According to DFT-LDA, Ga₂Al₂BAs₅ (R3m) (remark: doubtful: it includes the strain energy of another functional's geometry) has a formation energy per atom of -0.18 eV per atom.

According to GGA-PBEsol, LuHfNO2 (I212121) has a formation energy per atom of -2.89 eV per atom.

As measured, MgSiO3 (Pbca) has a volume of 10.39 Å³/atom (diffraction). According to PET-OMat-S (machine-learned potential), magnesium metasilicate (R32) has a volume of 8.9 Å³/atom.

At the PBEsol+SOC level, Mn₂CoGa (F-43m) (+1.2% equibiaxial strain in (001)) shows a DOS within ~0.2 eV of EF of 1.129 states/eV per atom, a highest spin magnetic moment among all atomic sites of 3.142 μ_B and a largest single-atom μ_orb (magnitude) of 0.060 μ_B.

According to r²SCAN, LaPdZnGe₂ (I-4m2) has a DOS within ~0.2 eV of EF of 0.243 states/eV per atom, an orientationally averaged unscreened plasma frequency of 4.146 eV, a bare in-plane plasma frequency ωp,ab of 4.348 eV, a Drude plasma energy ħω_p along the c axis of 3.710 eV, a bulk resistivity × MFP, directional mean of 21.41 10⁻¹⁶ Ω m² and a basal-plane ρλ of 20.61 10⁻¹⁶ Ω m².

According to rev-vdW-DF2, Cr₂Ni₃Pt₃ (Fmmm) has a magnetic moment of 0.56 μB per atom.

At the HSE level, FeRhCoSi (F-43m) (remark: doubtful: the cell is unstable against strain in DFT) shows a polycrystalline shear modulus in the Voigt-Reuss-Hill approximation of 100.1 GPa, an E_VRH of 259.4 GPa, a C11 of 311.9 GPa, a C12 of 162.1 GPa, a C44 of 121.5 GPa and a ν_VRH of 0.296.

At the r²SCAN level, CsRbLi₂I₄ (Imm2) shows a density of 3.686 g/cm³, an average distance from each atom to its closest neighbor of 3.019 angstrom, a lattice parameter a of 4.713 angstrom, a cell parameter along the b axis of 8.282 angstrom, a unit-cell parameter c of 17.08 angstrom and an average distance from Cs to its 16 nearest neighbors of 4.339 angstrom.

At the PBEsol+U level, K₂VMnF₆ (Fm-3m) shows a magnetic moment of 0.20 μB per atom.

At the GGA-PBEsol level, Hf5Zn (P-62m) shows a lowest optical phonon frequency at Γ (imaginary shown as negative) of 67.69 cm-1.

At the optB86b-vdW level, TiNiPd₂ (P4/mmm) (external pressure of 3 GPa) shows a volume of 13.5 Å³/atom.

According to WC, Sc₂HfN₃ (P-3m1) (remark: doubtful: it includes the strain energy of another functional's geometry) has a formation energy per atom of -2.35 eV per atom.